First-principles data

Ti2Rh4Ni2B (space group I4/mmm) by HSE06 => calculated band gap 0.00 eV
hcp Rh (space group P63/mmc) by rSCAN => calculated band gap 0.00 eV [experiment: Rh (Fm-3m): band gap 0 eV (a metal, no gap)]
Mg3AuAg2 (space group P4/mmm) by HSE06 => calculated band gap 0.00 eV
AgGeNO (space group Pmc2_1) by HSE06 => calculated band gap 2.05 eV
BaSr3AsBiO (space group I4mm) by HSE06 => calculated band gap 1.42 eV
chalcopyrite CuAlSe2 by HSE06 => calculated band gap 2.29 eV [experiment: band gap 2.65 eV (chalcopyrite, 110 K, direct)]
PbBr3 (space group C2/m), [100], [010] shear strain component = +3.38% by evGW0@PBEsol => calculated band gap 3.44 eV
TaNb3W2C3 (space group P3m1) by HSE06 => calculated band gap 0.00 eV
Be2Zn3Se4Te (space group R3m), -1% (11-20) biaxial strain by EV93 => calculated band gap 2.14 eV
NbWRu6Si4 (space group I4/mmm), +1% uniaxial strain parallel to [001] by HISS => calculated band gap 0.00 eV
W2NbMo5 (space group C2/m) by r2SCAN => calculated band gap 0.00 eV
In3GaP3As (space group Cm), +1.2% (001) biaxial strain by HSE06 => calculated band gap 1.02 eV
Li3ClI2 (space group Imm2), +1.5% (001) biaxial strain by LDA => calculated band gap 3.90 eV
quaternary Heusler CrFeCoGe (space group F-43m) by PBEsol+SOC => calculated band gap 0.00 eV
In3Al2AsSb4 (space group R3m) by HSE06 => calculated band gap 0.31 eV
Sr2Zn4InGaGe2 (space group Amm2), on the lattice of Sr2Zn4AlGaGe2 by PBEsol+D3(BJ) => calculated band gap 0.00 eV
CdAuSn (space group F-43m) by HSE06 => calculated band gap 0.00 eV
SnSbO2I (space group I4mm) by evGW0@r2SCAN => calculated band gap 2.10 eV
LaNi3ZnAl (space group P2/m) by PBEsol => calculated band gap 0.00 eV
RbCsSc2Se4 (space group P-6m2), on the lattice of RbCsSc2S4 by PBEsol+SOC => calculated band gap 0.90 eV
In5P2As3 (space group I-4m2) by MGGAC => calculated band gap 1.26 eV [experiment: In5P2As3 (alloy, F-43m): band gap 0.79 eV (film, 77 K, photoluminescence)]
In4Al2AsSb5 (space group P3m1), -1% (0001) biaxial strain by PBEsol => calculated band gap 0.00 eV
Mn2Fe4Al3In3 (space group I4/mmm) by WC => calculated band gap 0.00 eV
ScPt2Ni (space group Cmmm) by vdW-DF-cx => calculated band gap 0.00 eV
delafossite YCuO2 (space group R-3m) by HSE06 => calculated band gap 3.96 eV [experiment: YCuO2 (phase not stated): optical gap 3.5 eV]
ScAgS2 (space group P-421m) by DD-r2SCANH => calculated band gap 1.56 eV
CdZn5S6 (space group Pmm2) by HSE06 => calculated band gap 3.02 eV
V2CGa (space group R-3m) by optB86b-vdW => calculated band gap 0.00 eV
TaNbPt2Pd8 (space group C2/m) by HISS => calculated band gap 0.00 eV
CrAlS3 (space group Cmc2_1), lattice parameters set to CrAlSe3 values by HSE06 => calculated band gap 1.90 eV
Ag2BiGaSe4 (space group I-4) by WC => calculated band gap 0.90 eV
AlBN2 (space group Cm), P = 1.5 GPa by rev-vdW-DF2 => calculated band gap 2.94 eV